## ordered Cs0.5Rb0.5MgSb in P4mm
hybrid DFT (HSE06) results
calculated band-gap energy: 1.49 eV

## Cs2PdClBr3 in Amm2
GW (G0W0 from r2SCAN) results
calculated band-gap energy: 4.03 eV

## Ag2CdSiSe2S2 in Pc
LAK results
calculated band-gap energy: 1.53 eV

## wurtzite magnesium telluride
hybrid DFT (HSE06) results
calculated band-gap energy: 3.31 eV
experimental value: band gap = 3.49 eV (β, wurtzite, direct)

## ilmenite-type nickel titanate
DFT (PBEsol) results
remark: not the ground state
calculated band-gap energy: 0.80 eV

## InAsO4 in I-4
hybrid DFT (HSE06) results
calculated band-gap energy: 4.73 eV

## VWO5 in P4/n
HISS results
calculated band-gap energy: 4.34 eV

## ordered BaPtZn0.75Cd0.25 in Imm2
BEEF-vdW results
calculated band-gap energy: 0.00 eV

## lithium aluminum selenide in I-42d
HISS results
calculated band-gap energy: 4.30 eV
experimental value: LiAlSe2 (Pna21): band gap = 3.6 eV (powder, optical band gap)

## B19 WIr in Pmma, biaxially strained by -0.75% in the (010) plane
vdW-DF2 results
calculated band-gap energy: 0.00 eV

## Ga3N2As in P3m1
HSEsol results
calculated band-gap energy: 0.00 eV

## TaTiSi in I4/mmm
hybrid DFT (HSE06) results
calculated band-gap energy: 0.00 eV